Computed values

| Formula | Space group | Method | Bulk modulus [GPa] | Shear modulus [GPa] | Young's modulus [GPa] | observed |
|---|---|---|---|---|---|---|
| cubic ZrCaO3 | - | r2SCAN | 169 | 91 | 231 | ZrCaO3 (Pnma): bulk modulus = 154 GPa, Young's modulus = 180 GPa (ceramic) |
| Be2ZnN2 | Imm2 | r2SCAN | 75 | 26 | 70 | - |
| Rh3LaB2 | P6/mmm | r2SCAN | 210 | 98 | 254 | - |
| ZrPtSn | F-43m | r2SCAN | 146 | 70 | 182 | - |
| HgCu2S2 | C2 | r2SCAN | 28 | 9 | 24 | - |
| Ca5Pt3Au2 | P4/mmm | r2SCAN | 66 | 28 | 74 | - |
| Na2ZnCo2O5 | C2/m | r2SCAN | 162 | 97 | 243 | - |
| cubic Na3SbSe4 | I-43m | r2SCAN+rVV10 | 24 | 6 | 18 | - |
| IrSeI | F-43m | r2SCAN+rVV10 | 46 | 23 | 60 | - |
| NiTaB | Cmcm | r2SCAN | 273 | 165 | 411 | - |
| Be3K2SiAs4 | Cm | r2SCAN+rVV10 | 42 | 24 | 61 | - |
| PdK2I4 | P4/mmm | r2SCAN+rVV10 | 12 | 7 | 17 | - |
| tetragonal Zn2BaAs2 | - | r2SCAN | 55 | 28 | 71 | - |
| RhAlLi2S4 | C2/c | r2SCAN | 70 | 43 | 107 | - |
| B2O3 | R3 | r2SCAN | 5 | 2 | 5 | B2O3 (amorphous): bulk modulus = 12.1 GPa (293 K), shear modulus = 6.8 GPa (glass, listed for glass transition range), Young's modulus = 17.5 GPa |
| CrKSe2 | R-3m | r2SCAN+rVV10 | 52 | 33 | 82 | - |
| Heusler AlTaCo2 | - | r2SCAN | 215 | 121 | 305 | - |
| Ti3La2O9 | P4/mmm | r2SCAN+U | 193 | 82 | 215 | - |
| RbPt4Sb2 | Cmmm | r2SCAN+rVV10 | 56 | 30 | 76 | - |
| Au5Ag3S4 | P-1 | r2SCAN+rVV10 | 49 | 7 | 21 | - |
| BeLi2O2 | Iba2 | r2SCAN | 105 | 69 | 171 | - |
| Rb2LiAlF6 | Fm-3m | PBEsol | 48 | 17 | 45 | - |
| Pt2PaGd | Amm2 | r2SCAN | 133 | 36 | 99 | - |
| La3Au4Si4 | Immm | r2SCAN | 105 | 56 | 142 | - |
| InNiNaF6 | P-31c | r2SCAN+U | 46 | 23 | 58 | - |
| Bi8Ni8Cs | P4/m | r2SCAN+rVV10 | 33 | 16 | 41 | - |
| Ti2KF6 | P4/nmm | r2SCAN+U | 78 | 29 | 78 | - |
| LuUO4 | Fddd | r2SCAN | 186 | 87 | 225 | - |
| Zn4Pd3 | R-3m | r2SCAN | 145 | 31 | 88 | - |
| CoNbSi | Pnma | r2SCAN | 235 | 141 | 352 | - |
| calcite-type AlBO3 | - | r2SCAN | 227 | 153 | 375 | bulk modulus = 207.2 GPa (synchrotron powder XRD in a diamond anvil cell at room temperature) |
| PtTi | Pnma | r2SCAN | 187 | 60 | 163 | - |